We ran PET-OMat-S (machine-learned potential) on cesium hexachloroniobate(V) (F$\bar{4}$3m) and found that its lowest optical phonon at the zone centre (negative if imaginary) is 26.40 cm⁻¹.
We ran HSE06+D3 on β-krypton difluoride (remark: doubtful) and found that its electron effective mass is 1.35 m_e.
When Zr5Al2C3 (R-3m) is calculated with r2SCAN+D3(BJ)-ATM, the volume is 16.4 Å³/atom.
When CdAs2 (I4122) (-1% biaxial strain in the (110) plane) is calculated with r2SCAN+D3(BJ), the onset of strong absorption (10 per μm) is 1.907 eV, the reflectance at 589 nm is 43.27 %, the refractive index at 589 nm is 4.699, the extinction coefficient at 589 nm is 0.810, the refractive index at 193 nm is 1.301 and the extinction coefficient at 193 nm is 2.267.
We ran HSE06 on DyCuOSe (P4/nmm) (-1.5% biaxial strain in the (100) plane) and found that its magnetic moment is 1.25 μB/atom.
We ran PBEsol+D3 on BaCaCdSb$_{2}$ (Cmc2$_{1}$) (+3% uniaxial strain along [100], other dimensions held) (remark: doubtful: the gap is so narrow that the bands may be crossed or inverted) and found that its theoretical band gap is 0.13 eV.
When CsZnBiBr$_{6}$ (P$\bar{3}$1c) is calculated with HSE06, the electron effective mass is 0.99 m_e.
We ran LDA+U on Hg2SO4 (P2/c) and found that its electron effective mass is 0.36 m_e.
We ran PBEsol on magnesium orthotitanate (P$\bar{3}$m1) and found that its density is 3.370 g/cm³, its mean distance to the nearest neighbour is 1.886 Å, its lattice constant a is 5.996 Å, its lattice constant c is 5.080 Å and its mean distance from the Ti site to its 4 nearest neighbours is 1.824 Å. Experimentally, Mg2TiO4 (cubic, Fd-3m) has a density of 3520 kg/m³.
When SiSSe (Pm) is calculated with DD-RSH-CAM, the theoretical band gap is 2.34 eV.
When Ge$_{9}$Sn (I$\bar{4}$) (-1.6% biaxial strain in the (001) plane) is calculated with PBEsol+SOC, the density of states within about 0.2 eV of the Fermi level is 0.016 states/eV per atom.
We ran r2SCAN on Ag2TiS3 (Cmc21) and found that its hole mass (harmonic mean over directions) is 0.700 m_e.
When lanthanum lutetium oxide (P3m1) (-0.8% biaxial strain in the (11-20) plane) is calculated with r2SCAN, the hole mass (harmonic mean over directions) is 1.230 m_e.
We ran PBEsol on UAsSe (P4/nmm) and found that its lattice constant a is 3.919 Å, its lattice constant c is 8.164 Å, its density is 10.38 g/cm³ and its mean distance to the nearest neighbour is 2.830 Å. Experimentally, it has a = 3.981, c = 8.371 Å (diffraction) and a density of 9.831 g/cm³ (PbFCl type, X-ray diffraction).
When Ir$_{3}$Co$_{4}$Ru (Cm) is calculated with PBEsol+DMFT, the largest lasting moment of a d shell in the paramagnet is 0.457 μB, the largest instantaneous moment of a d shell is 1.565 μB and the mass enhancement of the quasiparticles is 1.543.
When Sr$_{2}$Pd$_{3}$CuBi$_{4}$ (P$\bar{4}$m2) (-1.6% uniaxial strain along [100]) is calculated with r2SCAN, the volume is 25.3 Å³/atom.